Computed values

Compound  Symmetry  Case  Functional  Remark  Result  measured
α-Y2NCl3  -  neutral Cl monovacancy (8-fold site), simulation box of 24 atoms  DFT-LDA  doubtful  calculated largest Eg near the Fermi energy 2.440 eV  -
MgAc2O4  I4/mmm  neutral Mg vacancy, 35-atom cell  PBE0-1/3  -  calculated largest Eg near the Fermi energy 2.682 eV; calculated gap between the highest occupied and lowest unoccupied levels 0.000 eV; M_tot per cell 2 μ_B; largest atomic spin magnetic moment 0.406 μ_B  -
monoclinic ordered GaP0.6As0.4  Cm, monoclinic  Se replacing As (site 2 of 2), 1 out of 6  DFT (PBEsol)  -  calculated largest Eg near the Fermi energy 1.113 eV; calculated gap between the highest occupied and lowest unoccupied levels 0.000 eV  undoped GaP0.6As0.4 (alloy, F-43m): band gap = 2.1 eV (300 K)
stannite Cu2ZnGeS4  I-42m, tetragonal  Re replacing Zn, 1 out of 5  hybrid DFT (HSE06)  doubtful: the moment doesn't fit the electron count, so bands are partly filled on this k-mesh  calculated largest Eg near the Fermi energy 0.562 eV; calculated gap between the highest occupied and lowest unoccupied levels 0.000 eV; M_tot per cell 0.750 μ_B; largest atomic spin magnetic moment 0.255 μ_B  undoped Cu2ZnGeS4 (stannite, I-42m): band gap = 2.25 eV (300 K, direct)
orthorhombic YSc2InN4  Cmmm, orthorhombic  Cd replacing In, 1 out of 6  hybrid DFT (HSE06)  -  calculated largest Eg near the Fermi energy 0.949 eV; calculated gap between the highest occupied and lowest unoccupied levels 0.000 eV; M_tot per cell 1 μ_B; largest atomic spin magnetic moment 0.159 μ_B  -
2H-CuAlO2  -  -  DFT (PBEsol)  -  calculated largest Eg near the Fermi energy 1.964 eV; calculated gap between the highest occupied and lowest unoccupied levels 1.964 eV  -
monoclinic SrZnB2O5  C2, monoclinic  neutral Ar interstitial, simulation box of 27 atoms  hybrid DFT (HSE06)  -  calculated largest Eg near the Fermi energy 5.526 eV; calculated gap between the highest occupied and lowest unoccupied levels 5.526 eV  -
Mo2SSe2Te  -  Sb substituting for Se (site 2 of 2) in a sheet, 1 in 12  DFT-LDA  -  calculated largest Eg near the Fermi energy 1.125 eV; calculated gap between the highest occupied and lowest unoccupied levels 0.000 eV  -
orthorhombic CaSn2O4  Imma, orthorhombic  -  PBEsol+D3(BJ)  -  calculated largest Eg near the Fermi energy 1.573 eV; calculated gap between the highest occupied and lowest unoccupied levels 1.573 eV  -
cubic antiperovskite Na3TeH  -  As replacing Te, 1 out of 8  r2SCAN+rVV10  -  calculated largest Eg near the Fermi energy 2.685 eV; calculated gap between the highest occupied and lowest unoccupied levels 0.000 eV  -
monoclinic CdSnZn2O4  Pm, monoclinic  -  DFT-LDA  doubtful: a label or description may not fit the structure that was computed  calculated largest Eg near the Fermi energy 0.601 eV; calculated gap between the highest occupied and lowest unoccupied levels 0.601 eV  -
orthorhombic PbZrO3  -  Sn replacing Pb (8-fold site), 1 out of 8  hybrid DFT (HSE06)  -  calculated largest Eg near the Fermi energy 3.467 eV; calculated gap between the highest occupied and lowest unoccupied levels 3.467 eV  -
monoclinic Mg2HgZn3S6  Cm, monoclinic  -  hybrid DFT (HSE06)  -  calculated largest Eg near the Fermi energy 2.760 eV; calculated gap between the highest occupied and lowest unoccupied levels 2.760 eV  -
tetragonal CaRuO4  I41, tetragonal  -  HISS  doubtful  calculated largest Eg near the Fermi energy 2.947 eV  -
cubic ordered Mg0.25Hg0.75Te  P-43m, cubic  -  DFT (r2SCAN)  -  calculated largest Eg near the Fermi energy 0.348 eV; calculated gap between the highest occupied and lowest unoccupied levels 0.348 eV  -
α-quartz GeO2  P3121  Zn substituting for Ge, 1 in 9  r2SCAN+rVV10  -  calculated largest Eg near the Fermi energy 3.185 eV; calculated gap between the highest occupied and lowest unoccupied levels 0.476 eV  undoped GeO2 (hexagonal, quartz type, P3121): band gap = 6.6 eV
rhombohedral Ba3ZnO4  R-3c, rhombohedral  neutral Ba antisite on the Zn site, simulation box of 32 atoms  DD-RSH-CAM  -  calculated largest Eg near the Fermi energy 4.703 eV; calculated gap between the highest occupied and lowest unoccupied levels 4.703 eV  -
gahnite (ZnAl2O4)  -  Se replacing Zn, 1 out of 4  CAM-B3LYP  -  calculated largest Eg near the Fermi energy 6.665 eV; calculated gap between the highest occupied and lowest unoccupied levels 6.665 eV  -
tetragonal CdIn2O4  I41/amd, tetragonal  Cr replacing Cd, 1 out of 4  hybrid DFT (HSE06)  -  calculated largest Eg near the Fermi energy 1.143 eV; M_tot per cell 4 μ_B; largest atomic spin magnetic moment 3.611 μ_B  -
orthorhombic SrHfO3  Cmcm, orthorhombic  Rh replacing Sr (4-fold site), 1 out of 8  N12  doubtful  calculated largest Eg near the Fermi energy 1.902 eV  undoped SrHfO3 (cubic perovskite, Pm-3m): band gap = 6.1 eV
zircon (ZrSiO4)  -  -  DFT-LDA  -  calculated largest Eg near the Fermi energy 4.630 eV; calculated gap between the highest occupied and lowest unoccupied levels 4.630 eV  band gap = 6.5 eV (body-centred tetragonal, approximate experimental value)
rhombohedral RbSr2O6I  R-3, rhombohedral  -  B3PW91  -  calculated largest Eg near the Fermi energy 4.745 eV; calculated gap between the highest occupied and lowest unoccupied levels 4.745 eV  -
orthorhombic K2AgSb  Cmcm, orthorhombic  Se replacing Sb, Se doping level: 12.5%  TASK  -  calculated largest Eg near the Fermi energy 1.683 eV; calculated gap between the highest occupied and lowest unoccupied levels 0.000 eV  -
trigonal Sr3Ga3Ge2TaO14  P321, trigonal  Fe replacing Ge, 1 out of 4  AM05  doubtful  calculated largest Eg near the Fermi energy 0.910 eV  -
corundum-type In2S3  -  Au replacing In, 1 out of 12  hybrid DFT (HSE06)  -  calculated largest Eg near the Fermi energy 1.303 eV; calculated gap between the highest occupied and lowest unoccupied levels 1.303 eV  undoped In2S3 (beta, tetragonal, I41/amd): band gap = 2.0 eV (single crystal, optical absorption)
orthorhombic MgCd2HgTe4  Amm2, orthorhombic  -  hybrid DFT (HSE06)  -  calculated largest Eg near the Fermi energy 1.188 eV; calculated gap between the highest occupied and lowest unoccupied levels 1.188 eV  -
orthorhombic GdPS  Pnma, orthorhombic  Se replacing S (site 2 of 2), 1 out of 16  hybrid DFT (HSE06)  -  calculated largest Eg near the Fermi energy 0.725 eV; calculated gap between the highest occupied and lowest unoccupied levels 0.725 eV; M_tot per cell 112 μ_B; largest atomic spin magnetic moment 7.038 μ_B  -
NaAg3HfS4  P-43m  -  SCAN+rVV10  -  calculated largest Eg near the Fermi energy 1.602 eV; calculated gap between the highest occupied and lowest unoccupied levels 1.602 eV  -
trigonal HgZn2S2Te  P3m1, trigonal  neutral S antisite on the Te site, simulation box of 24 atoms  HISS  -  calculated largest Eg near the Fermi energy 1.315 eV; calculated gap between the highest occupied and lowest unoccupied levels 1.315 eV  -
fergusonite LaNbO4  C2/c  Y substituting for Nb, 1 in 4  hybrid DFT (HSE06)  -  calculated largest Eg near the Fermi energy 3.322 eV; calculated gap between the highest occupied and lowest unoccupied levels 1.687 eV; M_tot per cell 2 μ_B; largest atomic spin magnetic moment 0.809 μ_B  undoped LaNbO4 (monoclinic fergusonite, C2/c): band gap = 4.35 eV (powder, UV-vis diffuse reflectance)
InAlS3  -  P replacing S (site 1 of 3) in a sheet, 1 out of 24  hybrid DFT (HSE06)  -  calculated largest Eg near the Fermi energy 1.834 eV; calculated gap between the highest occupied and lowest unoccupied levels 1.834 eV; M_tot per cell 1 μ_B; largest atomic spin magnetic moment 0.385 μ_B  -
rhombohedral ordered Cd0.5Hg0.5S  R3m, rhombohedral  Al replacing Hg, 1 out of 7  DFT (PBEsol)  -  calculated largest Eg near the Fermi energy 0.306 eV; calculated gap between the highest occupied and lowest unoccupied levels 0.000 eV  -